| formula | space group | case | measured | theory | result |
|---|---|---|---|---|---|
| Be3 Te4 Zn1 | P-43m, cubic | - | - | HSE06 hybrid DFT | calculated band gap 2.7 eV |
| Ag2 S4 Sn1 Zn1 | I-4, tetragonal | at 2 GPa | - | HSE06 hybrid DFT | volume 23 Å³/atom |
| CrB-type NbB | Cmcm | - | volume 11.39 Å³/atom (diffraction) | HSEsol+SOC | volume 11 Å³/atom |
| Pt1 S1 Se1 | R-3m, rhombohedral | - | - | DFT-LDA | density of states within about 0.2 eV of the Fermi level 0.152 states/eV per atom |